Calculated properties

formula	space group	functional	volume [Å³/atom]	expt.
TiSnO4	Cmmm	PBEsol	11	-
rutile TiO2	P42/mnm	SCAN+rVV10	10	volume 10.40 Å³/atom (diffraction)
CaAl2C2	P-3m1	LDA	13	-
Zr3Ni2Ga	P4/mmm	PBEsol	17	-